Within HSE06, LaAlF<sub>6</sub> (Fm-3m) (uniaxial ε_[110] = +2%, ε<sub>⊥</sub> = 0) is found to have a calculated E<sub>g</sub> of 9.16 eV.

Within HSE06, Sc<sub>2</sub>Pt<sub>2</sub>Al (Immm) (lattice fixed to that of Sc<sub>2</sub>Co<sub>2</sub>Al) is found to have a calculated E<sub>g</sub> of 0.00 eV.

C6H16I2N2Pd (C2/c) was studied in r2SCAN-L, where its calculated E<sub>g</sub> equals 1.76 eV.

RbMgBiCl<sub>6</sub> (P312) (pressurized to 3 GPa) was studied in r2SCAN0, where its calculated E<sub>g</sub> equals 5.94 eV.

Within HSE06+D3, C<sub>12</sub>H<sub>10</sub>Cl<sub>2</sub>ZnN<sub>2</sub>O<sub>4</sub> (P-1) ([100] axis strained uniaxially by -3%) is found to have a calculated E<sub>g</sub> of 3.41 eV.

Zr3AlSe (Cmcm) (on the lattice of Zr3AlS) was studied in PBEsol, where its calculated E<sub>g</sub> equals 0.00 eV.

BrI (Cmcm) (biaxial ε<sub>∥</sub> = -2%, (001) plane) was studied in rev-vdW-DF2 (remark: doubtful: it relaxed to a cell whose proportions differ from the given one's by over 8%), where its calculated E<sub>g</sub> equals 0.88 eV.

Within PBEsol, LiNGeO (R-3) is found to have a calculated E<sub>g</sub> of 1.28 eV.

TiSnPtSe<sub>6</sub> (P312) (pressurized to 6 GPa) was studied in B3LYP (remark: doubtful: the k-points may have missed a band edge, or a crossing of bands), where its calculated E<sub>g</sub> equals 0.48 eV.

C<sub>17</sub>H<sub>15</sub>NO<sub>4</sub> (P1) (biaxial ε<sub>∥</sub> = +2%, (001) plane) was studied in B3LYP, where its calculated E<sub>g</sub> equals 3.69 eV.

Within QSGW, Cd<sub>2</sub>AlBiO<sub>6</sub> (R3) is found to have a calculated E<sub>g</sub> of 2.80 eV.

Within rVV10, Ta<sub>2</sub>Se (P4/nmm) (-3% (001) biaxial strain, out-of-plane dimension fixed) is found to have a calculated E<sub>g</sub> of 0.00 eV. As measured, unstrained Ta2Se (P4/nmm) has a band gap of 0 eV (a metal, no gap).

Within PBEsol, cubic cadmium selenide (F-43m) ([111] axis strained uniaxially by +2.25%) is found to have a calculated E<sub>g</sub> of 0.42 eV. Experiment gives unstrained CdSe (zincblende, F-43m) a band gap of 1.7 eV (300 K).

Zr<sub>2</sub>Ti<sub>2</sub>Fe<sub>2</sub>As<sub>3</sub> (P1) was studied in r²SCAN, where its calculated E<sub>g</sub> equals 0.00 eV.

HfRh<sub>5</sub> (Cmmm) (biaxial ε<sub>∥</sub> = -0.5%, (001) plane) was studied in HSE12s, where its calculated E<sub>g</sub> equals 0.00 eV.

Fe<sub>3</sub>Pt<sub>2</sub>Pd (P4/mmm) (moments aligned ↑↑↓) was studied in HSE06, where its calculated E<sub>g</sub> equals 0.00 eV.

Within MS1, Cs5CoSeO2 (P4/mmm, tetragonal) is found to have a calculated E<sub>g</sub> of 0.68 eV.

Within LAK, ScInAlN<sub>3</sub> (P3m1) ([0001] axis strained uniaxially by +1.2%) is found to have a calculated E<sub>g</sub> of 1.55 eV.

CsRbCu<sub>2</sub>F<sub>6</sub> (I422) (pressurized to 4 GPa) was studied in HSE06, where its calculated E<sub>g</sub> equals 0.00 eV.

Within HSE06, K<sub>2</sub>Mg<sub>2</sub>SbBi (Pmma) is found to have a calculated E<sub>g</sub> of 1.43 eV.

K<sub>2</sub>NbVS<sub>4</sub> (P-6m2) was studied in r²SCAN, where its calculated E<sub>g</sub> equals 0.20 eV.

anti-ThCr2Si2-type Gd<sub>2</sub>BiO<sub>2</sub> (+2% (001) biaxial strain, out-of-plane dimension fixed) was studied in HSE12s, where its calculated E<sub>g</sub> equals 0.00 eV.

Within LDA, Hf<sub>3</sub>Nb<sub>4</sub>N<sub>7</sub> (C2/m) is found to have a calculated E<sub>g</sub> of 0.00 eV.

In<sub>5</sub>P<sub>3</sub>Sb<sub>2</sub> (Imm2) (biaxial ε<sub>∥</sub> = +3%, (001) plane) was studied in vdW-DF2, where its calculated E<sub>g</sub> equals 0.00 eV.